Calculated properties

- MgPSe2S (No. 12): r²SCAN+rVV10 effective mass of electrons 0.66 m0
- C14H11N3O2S (No. 2): r²SCAN+rVV10 shifted to the HSE06 gap principal refractive index at 589 nm (24° from a) 1.66, refractive index at 589 nm for light polarized at 35° to b 2.00, refractive index at 40° from [001] at a wavelength of 589 nm 2.16
- C7H7FN2S (No. 14): r²SCAN+rVV10 cell volume per atom 10.2 A^3/atom
- Ru3P2 (No. 164): DFT-r2SCAN heat of formation -0.56 eV per atom
- InGdO3 (No. 62): DFT-r2SCAN cell volume per atom 13.2 A^3/atom [measured: InGdO3 (P63cm): volume 14.27 Å³/atom (273 K, diffraction)]
- W2VB4 (No. 71): DFT-r2SCAN elastic tensor component C44 243 GPa, elastic tensor component C55 246 GPa, elastic tensor component C66 251 GPa
- Nb2VRu (P4/mmm): DFT-r2SCAN hyperbolic bandwidth 0.00 eV, ⟨ε_2^inter⟩ (800–2500 nm) 53
- RhZrMg (No. 62): DFT-r2SCAN heat of formation -0.58 eV per atom